r2SCAN run on Fe2GaNi5 (P4/mmm), (112) face finished: specific surface energy = 2.05 J m-2
HSE06 run on Ba3Mo2O7 (I4/mmm) finished: magnetic moment = 0.00 Bohr magnetons per atom
r2SCAN run on ordered Mg0.8Zn0.2Se (P2_1), (10-3) face finished: specific surface energy = 0.47 J m-2
r2SCAN run on Pd3Si3Zr (Cmcm) finished: average volume per atom = 15.1 Å³/atom; vs measured: volume 14.91 Å³/atom (295 K, diffraction)
r2SCAN run on AlZr2 (I4/mcm) finished: bulk elastic modulus = 104 GPa
r²SCAN+rVV10 run on Sr3Ga2O6 (I4/mmm) finished: magnetic moment = 0.00 Bohr magnetons per atom
r2SCAN run on NaGeSb (P63mc), (10-12) surface (remark: may be polar) finished: specific surface energy = 0.56 J m-2
r²SCAN+rVV10 run on As3Ba3Ga (Cmce) finished: ρ_calc = 5.17 g/cm3, signed distance to the hull of all other phases (positive above) = -42 meV atom⁻¹, atomisation energy per atom = 3.94 eV per atom; vs measured: As3Ba3Ga (orthorhombic): density 5.17 g/cm³ (200 K, calculated from X-ray cell)